DFT results

1. rock-salt NaCl (Fm-3m): DFT-r2SCAN (remark: doubtful: it includes the strain energy of another functional's geometry) enthalpy of formation -2.1 eV/atom [measured: formation enthalpy = -411.2 kJ/mol (298 K, Kubaschewski thermochemical tables)]
2. ordered Ba1.5Sr0.5Bi (Immm): optB88-vdW enthalpy of formation -0.9 eV/atom
3. Cd4TeSSe2 (P3m1), 1/1 superlattice: PET-OMat-S (machine-learned potential) enthalpy of formation -0.6 eV/atom
4. ordered InP0.5Sb0.5 (P-4m2): DFT-PBEsol enthalpy of formation -0.1 eV/atom
5. hexagonal lanthanum bromide: DFT-PBEsol enthalpy of formation -2.2 eV/atom [measured: formation enthalpy = -907.2 kJ/mol]
6. ordered CdTe0.5Se0.5 (C2/m): DFT-PBE enthalpy of formation -0.4 eV/atom
7. GaBNAs (P3m1): DFT-PBEsol enthalpy of formation -0.3 eV/atom
8. TiMo2RuN2 (Imm2): rev-vdW-DF2 (remark: doubtful: it includes the strain energy of another functional's geometry) enthalpy of formation -0.6 eV/atom
9. Ti2TaNbCu2Ru2 (Pmmm), 1/1 superlattice: rSCAN (remark: doubtful: it includes the strain energy of another functional's geometry) enthalpy of formation -0.2 eV/atom
10. MoWAl2N4 (P3m1), 1/1 superlattice: SevenNet-l3i5 (machine-learned potential) enthalpy of formation -0.6 eV/atom
11. TiPtSiGe (Pm), 1 + 1 superlattice: DFT-PBEsol enthalpy of formation -0.6 eV/atom
12. Cr2S2Se, nanosheet: DFT (LDA) (remark: doubtful: it includes the strain energy of another functional's geometry) enthalpy of formation -0.2 eV/atom
13. tungsten disulfide, nanosheet: rev-vdW-DF2 enthalpy of formation -0.9 eV/atom
14. Sr2TaSnO6 (P4/mmm): SCAN (remark: doubtful: it includes the strain energy of another functional's geometry) enthalpy of formation -2.8 eV/atom
15. YNi2 (Fd-3m): PET-OMat-S (machine-learned potential) enthalpy of formation -0.4 eV/atom
16. ScCdInC2 (P-4m2): MACE-MPA-0 (machine-learned potential) enthalpy of formation 0.8 eV/atom